| Formula | Symmetry | System | Method | Remark | Result | experiment |
|---|---|---|---|---|---|---|
| wurtz-stannite Cu2FeSiS4 | - | - | r²SCAN | - | modulus of rigidity (G) 34 GPa; Young's modulus 90 GPa | - |
| TaNbCu2Al2 | Amm2, orthorhombic | - | r²SCAN | - | modulus of rigidity (G) 108 GPa; Young's modulus 270 GPa | - |
| Er5Ni3Al3Ge4 | Pmmn, orthorhombic | - | r²SCAN, for the best-conducting or the mean polarisation | above a zero of ε1 at 0.41 eV that is too damped to count | lowest plasmon energy for the electric field along the most conductive direction or averaged over directions 15.98 eV | - |
| Ni3RhZn4 | Pmmm | - | r²SCAN | - | calculated energy gap 0.00 eV | - |
| Cu2BeSnSe4 | I-4 | - | r²SCAN | - | lattice thermal conductivity along the a axis at 300 K from the Boltzmann transport equation with r2SCAN 6.25 W m-1 K-1; lattice thermal conductivity along the b axis at 300 K (BTE, r2SCAN) 6.25 W m-1 K-1; lattice thermal conductivity along the c axis at 300 K (BTE, r2SCAN) 6.44 W m-1 K-1; phonon MFP at 50% of cumulative κL at 300 K from the Boltzmann transport equation with r2SCAN 111.5 nm; r2SCAN-BTE orientationally averaged lattice thermal conductivity at 300 K in the isotopically pure limit 6.40 W m-1 K-1; four-phonon scattering rate of heat-carrying phonons normalized to their total rate at 300 K (Boltzmann equation, r2SCAN functional) 13.6 % | - |
| V2B | I4/mcm | - | r²SCAN | - | density 6.00 g cm⁻³; decomposition energy ΔEd (compound minus competing phases) 55 meV per atom; cohesive energy per atom 5.79 eV atom⁻¹; electronic density of states at the Fermi level N(EF) 0.58 per eV per atom | - |
| InGaBi2 | I-42d | - | GGA-PBEsol | - | modulus of rigidity (G) 17 GPa; Young's modulus 44 GPa | - |
| PbPr2O2 | I4/mmm | - | r²SCAN, with independent particles | - | film k at 365 nm 1.42; Re(ñ) of the film at 365 nm 2.91 | - |
| PbZrO4 | I41/a | - | r²SCANh | - | calculated min. direct gap 2.93 eV; calculated E_gap with SO coupling 2.95 eV; density 8.33 g cm⁻³; decomposition energy ΔEd (compound minus competing phases) 47 meV per atom | - |
| Ba2LaPt | P4/nmm | - | r²SCAN | - | maximum on-site magnetic moment 0.07 Bohr magnetons; volume magnetization μ0M 0.01 T; unsigned degree of spin polarisation at EF 15 %; FM stabilisation energy against the most favourable competing order 29 meV per magnetic atom | - |
| Zn2TeS | Cm, monoclinic | - | HSE | - | calculated energy gap 2.15 eV | ZnS0.5Te0.5 (alloy): band gap = 2.36 eV |
| antiperovskite La3InN | Pm-3m, cubic | - | r²SCAN | - | modulus of rigidity (G) 45 GPa; Young's modulus 112 GPa | - |
| Cs2NaTmCl6 | Fm-3m | - | HSE | 4f levels left out | calculated min. direct gap 6.79 eV; calculated E_gap with SO coupling 6.69 eV | - |
| Na3Cu2FeO6 | C2/m, monoclinic | - | r²SCAN+U | - | bulk modulus K 93 GPa | - |
| BaAlGeF | P4/nmm | - | r²SCAN+rVV10 | - | V/N 21.8 Å³ per atom | - |
| HfTe4 | P4/mcc, tetragonal | - | r²SCAN+rVV10 | - | V/N 31.3 Å³ per atom | - |
| Sc3Ga5O12 | Ia-3d, cubic | - | HSE06+D3 | without LO-TO splitting | top zone-centre optical mode 822 cm-1 | - |
| Fe5Al4Si | C2/m | wavelength: 633, thickness: 10 | r²SCAN, for the best-conducting or the mean polarisation | above a zero of ε1 at 0.97 eV that is too damped to count | lowest plasmon energy for the electric field along the most conductive direction or averaged over directions 20.31 eV | - |
| Sm2H4Se | R-3m | - | HSE06+D3 | - | density 7.09 g cm⁻³; decomposition energy ΔEd (compound minus competing phases) -10 meV per atom | - |
| cinnabar-type HgSe | P3221, trigonal | - | strained cells' stresses (r²SCAN+rVV10) | - | AMSET input longitudinal modulus 44 GPa | - |
| Au2TiIn | Fm-3m, cubic | - | GGA-PBEsol | - | V/N 17.6 Å³ per atom | volume = 17.38 Å³/atom (diffraction) |
| Ti10Ga3As3 | P-62m, hexagonal | (11-22) surface | r²SCAN | - | surface energy per unit area 1.87 J m-2 | - |
| Bi4InSe7 | P-3m1 | - | Meep, on r²SCAN+rVV10 | - | wire-grid polarizer extinction ratio at 193 nm 6.2 dB; wire-grid transmission for the passed polarisation at 193 nm 20 % | - |
| LiZrS2 | R-3m | - | r²SCAN+rVV10 | - | net spin moment 0.00 μ_B/atom | - |
| Sc2GeS | R-3m | - | r²SCAN, from the Fermi surface | - | average unscreened plasma frequency 2.92 eV | - |
| IrIn5 | Pmma | - | r²SCAN | - | calculated energy gap 0.00 eV | - |
| MgIn2SnAs4 | I-42m, tetragonal | - | r²SCAN+rVV10 | - | lattice thermal conductivity along the a axis at 300 K from the Boltzmann transport equation with r2SCAN 12.66 W m-1 K-1; lattice thermal conductivity along the b axis at 300 K (BTE, r2SCAN) 12.66 W m-1 K-1; lattice thermal conductivity along the c axis at 300 K (BTE, r2SCAN) 12.52 W m-1 K-1; phonon MFP at 50% of cumulative κL at 300 K from the Boltzmann transport equation with r2SCAN 275.3 nm; r2SCAN-BTE orientationally averaged lattice thermal conductivity at 300 K in the isotopically pure limit 12.71 W m-1 K-1; four-phonon scattering rate of heat-carrying phonons normalized to their total rate at 300 K (Boltzmann equation, r2SCAN functional) 13.8 % | - |
| RuRh2 | I4/mmm, tetragonal | - | r²SCAN+rVV10 | - | V/N 13.5 Å³ per atom | - |
| A15 Nb3Pt | - | - | G₀W₀@r²SCAN | - | G0W0 quasiparticle lifetime of electrons 2 eV above the Fermi level 5.0 fs; G0W0 electron inelastic mean free path at 2 eV 2.0 nm; G0W0 electron inelastic mean free path at 5 eV 0.6 nm; G0W0 hole lifetime at 2 eV 5.4 fs; hole IMFP at 2 eV (G0W0) 1.36 nm | - |
| RaVS3 | Cmc21, orthorhombic | - | r²SCAN | - | heat of formation -1.64 eV atom⁻¹ | - |
| CuGa5Te8 | P-42m, tetragonal | - | strained cells' stresses (r²SCAN+rVV10) | - | AMSET input longitudinal modulus 70 GPa | - |
| AlICl2 | C2/m, monoclinic | - | HSE06, with r²SCAN's spin-orbit correction | - | calculated band gap energy Eg of the photodiode material 4.67 eV | - |